Simulation summary

orthorhombic ordered Ca2Ge0.5Si0.5 (Pmc21) / HSE / theoretical Eg (direct) 0.69 eV / bandgap calculated with spin–orbit coupling (SOC) 0.69 eV
monoclinic ZnVO3F (C2/m) / r²SCAN+rVV10 / enthalpy of formation -2.4 eV/atom
orthorhombic lithium niobium vanadium oxide Li3Nb2VO6 (Cmcm) / r²SCANh / total magnetic moment per atom 0.0 μB/atom
Zn2GaSbN4 (Pmn21) / r²SCAN / enthalpy of formation -0.1 eV/atom
tetragonal Ba3Lu2H2O5 (P4/nmm) / HSEsol / theoretical bandgap energy 4.4 eV
triclinic tin niobium oxide Sn2Nb2O7 (P1) / HSE / theoretical bandgap energy 2.0 eV; vs experiment: Sn2Nb2O7 (pyrochlore, Fd-3m): band gap = 2.4 eV
rhombohedral cadmium manganese oxide CdMnO2 (R-3m) / r²SCAN+U / total magnetic moment per atom 0.0 μB/atom
(0001) rhombohedral AgIn(CO3)2 surface (R-3) / r²SCAN+rVV10 / surface energy 0.6 J/m2
NaTlAs4O12 (C2/m) / HSE / theoretical bandgap energy 3.2 eV
(110) orthorhombic lanthanum manganese nitride La2MnN3 surface (Immm) / r²SCAN+rVV10 / ionisation energy 3.2 eV
trigonal Zr14C10O2N3 (P-3m1) / r²SCAN / total magnetic moment per atom 0.0 μB/atom
tetragonal barium germanide Ba5Ge3 (I4/mcm) / r²SCAN / bulk modulus 25 GPa
tetragonal cadmium gallium tantalum nitride Cd2GaTaN4 (I-42m), face: (0 0 1) / a learned potential, on slabs that it relaxed and DFT didn't / ⟨γ⟩_Wulff (MLIP-relaxed slabs, not DFT-relaxed) 1.82 J/m2 / percentage area of the dominant form in the equilibrium habit, from slabs optimised with a machine-learned interatomic potential and not DFT 42 % / flatness of the equilibrium crystal shape from slabs relaxed with a machine-learning potential rather than DFT 1 / equilibrium crystal shape (ECS) elongation from MLFF-relaxed slabs without DFT relaxation 1.05 / Wulff shape sphericity (MLIP-relaxed slabs, no DFT relaxation) 0.95 / Wulff area fraction of {001} from slabs relaxed with a machine-learned potential and not with DFT 7 %
tetragonal LiInGeSe4 (I-4) / r²SCAN+rVV10 / bulk modulus 27 GPa
rhombohedral NaSbS2 (R-3), start: r²SCAN / G0W0 from r²SCAN / smallest direct energy gap from single-shot GW with r²SCAN orbitals and eigenvalues 3.18 eV / energy of the minimum direct gap above Eg in r²SCAN-based G₀W₀ 0.20 eV; vs experiment: NaSbS2 (alloy, Fm-3m): smallest direct gap = 2.0 eV (film, optical absorption)
trigonal scandium indium oxide Sc2In4O9 (P-3c1) / r²SCAN / enthalpy of formation -2.5 eV/atom